compound & symmetry & case & theory & remark & result & expt. \\
\hline
ScBC & P6$_{3}$/mmc & neutral C$_\text{i}$, 24-atom cell, from the pure elements & DFT (PBEsol) & - & defect formation energy 5.78 eV & - \\
trigonal tellurium(0001) slab & - & 15.9 Å film & DFT (PBE) & doubtful: it includes the strain energy of another functional's geometry & E$_{surf}$ 0.41 J m-2 & - \\
Sc$_{3}$AlInN$_{5}$ & Cm & - & DFT (PBEsol) & - & volume 10.9 Å3/atom & - \\
In3AlP4 & Cm & - & PBE+D4 & - & effective mass of electrons 0.09 m_0 & - \\
Ga$_{2}$AlPAs$_{2}$ & P3m1 & - & PBE+D3(BJ) & - & effective mass of electrons 0.08 m_0 & - \\
Janus SnSSe & P3m1 & As$_\text{S}$, 1 in 9 & DFT-LDA & - & computed maximum bandgap in the neighbourhood of the Fermi energy 0.403 eV; computed gap between the highest occupied and lowest unoccupied levels 0.000 eV & SnSSe (alloy, P-3m1): band gap = 1.59 eV (nanostructure, diffuse reflectance) \\
KNaGe$_{7}$(11$\bar{2}$0) slab & P3m1 & 12.6 Å film & DFT-LDA & - & computed E$_{gap}$ 0.00 eV & - \\
GaAl$_{4}$Sb$_{5}$ & Imm2 & - & PET-OMAD-S (machine-learned potential) & - & enthalpy of formation -0.12 eV per atom & - \\
W$_{3}$Mo$_{5}$N$_{8}$ & Cm & - & DFT (PBE) & - & DOS near E$_{F}$ (about ±0.4 eV) 0.401 states/eV per atom & - \\
Mg$_{6}$AsP$_{2}$Br$_{3}$ & R32 & - & PET-OMAD-S (machine-learned potential) & - & enthalpy of formation -0.77 eV per atom & - \\
Hg3Bi2S2Cl8 & C2/m & Pb substituting for Bi, 16.7% Pb & rVV10 & - & net spin magnetization integrated over the cell 0.997 μB; highest spin moment of any atom 0.107 μB & - \\
Ni3RuSi8 & Pm-3m & - & DFT (PBE) & - & enthalpy of formation -0.38 eV per atom & - \\
LaRhGe$_{3}$ & I4mm & Ga$_\text{Ge}$ (4-fold site), 1 in 15 & r2SCAN meta-GGA & - & DOS near E$_{F}$ (about ±0.4 eV) 0.301 states/eV per atom & - \\
InAlO$_{3}$ & R32 & - & DFT-LDA & - & static dielectric constant ε$_{0}$ 12.4 & - \\
Sb2SeSTe & P2/m, monoclinic & 2D slab, N = 3 layers & DFT-LDA & - & E$_{vac}$ − E$_{CBM}$ 4.85 eV & - \\
Ag$_{3}$Cu$_{3}$Sn$_{2}$ & Pmm2 & under -0.75% of biaxial strain in the (100) plane (on the ordered crystal's own axes) & r2SCAN meta-GGA & - & DOS near E$_{F}$ (about ±0.4 eV) 0.240 states/eV per atom & - \\
FeNiI4 & P21/m & - & DFT-LDA & doubtful: it includes the strain energy of another functional's geometry & enthalpy of formation -0.42 eV per atom & - \\
pyrite-type RhSe2 & Pa-3 & (001) surface, 6.1 Å film & PET-OMAD-S (machine-learned potential) & - & E$_{surf}$ 0.54 J m-2 & - \\
VSeTe & P$\bar{3}$m1 & isolated sheet, 1 layer & DFT-LDA & - & magnetization M 0.31 μB/atom & - \\
bridgmanite (magnesium metasilicate) & Pnma & neutral V$_\text{Mg}$, 40-atom cell & DFT-LDA & - & net spin magnetization integrated over the cell 1.999 μB; highest spin moment of any atom 0.215 μB & - \\
ZrPbGeSiO8 & I-4 & - & DFT (PBEsol) & - & volume 10.6 Å3/atom & - \\
Mg$_{3}$TeSe$_{2}$ & Cmc2$_{1}$ & - & DFT (PBEsol) & - & direction-averaged optical dielectric constant 5.094; n$_{∞}$ (orientational average) 2.257 & - \\
MoSTe & P3m1 & isolated sheet, 3 layers & r²SCAN+rVV10 & doubtful & DOS near E$_{F}$ (about ±0.2 eV) 0.104 states/eV per atom & - \\
SnGeSeTe & R3m & - & DFT (PBE) & - & a 4.240 Å; unit-cell edge length c 21.71 Å; density 5.864 g/cm^3; mean NN distance 2.865 Å; shortest nearest-neighbor distance 2.862 Å & - \\
PtPd2 & P-3m1 & neutral Pd vacancy (next to 9 Pd and 3 Pt), 24-atom cell, Pd-rich & PBE+D3(BJ)-ATM & - & defect formation energy 1.35 eV & - \\
WMoSe$_{3}$Te & P3m1 & Ta$_\text{W}$, 1 in 4 & rev-vdW-DF2 & - & substitution energy E$_{sub}$ -0.56 eV & - \\
MgZn$_{3}$O$_{4}$ & R3m & neutral Zn$_\text{Mg}$, 32-atom cell & optB88-vdW & - & computed maximum bandgap in the neighbourhood of the Fermi energy 1.184 eV; computed gap between the highest occupied and lowest unoccupied levels 1.184 eV & MgZn3O4 (alloy, P63mc): band gap = 3.83 eV (film, optical absorption) \\
CSi$_{3}$ & Fmm2 & neutral V$_\text{Si}$ (next to 1 C), 32-atom cell & DFT (PBE) & - & DOS near E$_{F}$ (about ±0.4 eV) 0.171 states/eV per atom & - \\
In & R-3m & (10-10) surface, 9.3 Å film & PET-MAD-S 1.6 (machine-learned potential) & - & E$_{surf}$ 0.37 J m-2 & In (I4/mmm): mean surface energy = 0.63 J/m² (generally measured just below the melting point) \\
Fe & R-3m & under +4.5% of biaxial strain in the (111) plane & DFT (PBEsol) & - & a 4.115 Å; unit-cell edge length c 2.371 Å & - \\
TcNi & P4/mmm & - & AM05 & - & bulk resistivity × MFP, c direction 4.780 10⁻¹⁶ Ω m² & - \\
In$_{6}$PAs$_{5}$ & P1 & neutral V$_\text{As}$ (site 2 of 5), 24-atom cell & r2SCAN meta-GGA & - & average nearest-neighbor outward relaxation at the defect site -0.149 Å; maximum atomic displacement in the host lattice 0.590 Å & - \\